| crystal | space group | system | method | remark | highest Γ-point phonon frequency [cm^-1] | expt. |
|---|---|---|---|---|---|---|
| NaAlSe2 | C2 | +1.2% uniaxial strain along [010] | DFT (PBEsol) | without LO-TO splitting | 436 | - |
| InGaAl2N4 | P-42m | +0.8% biaxial strain in the (110) plane | DFT (PBEsol) | without LO-TO splitting | 659 | - |
| Li5PS | P4/mmm | -0.8% uniaxial strain along [001] | DFT (PBEsol) | without LO-TO splitting | 487 | - |
| SrB2Te4 | Cccm | - | PET-OMAD-S+D3(BJ) (machine-learned potential) | without LO-TO splitting | 646 | - |
| LiYSe2 | P3m1 | - | PET-MAD-S 1.6 (machine-learned potential) | without LO-TO splitting | 353 | - |
| moissanite-6H (SiC) | - | -1% biaxial strain in the (10-10) plane | r2SCAN meta-GGA | without LO-TO splitting | 977 | unstrained SiC (3-layer polytype, F-43m): highest zone-centre phonon = 795 cm⁻¹ (Raman) |
| ordered Sr0.5Ca0.5O2 | C2 | -3% biaxial strain in the (001) plane | PET-OMat-S (machine-learned potential) | without LO-TO splitting | 862 | - |
| ordered Sc0.25Ga0.25Al0.5N | Cmmm | at 16 GPa | r2SCAN meta-GGA | without LO-TO splitting | 820 | - |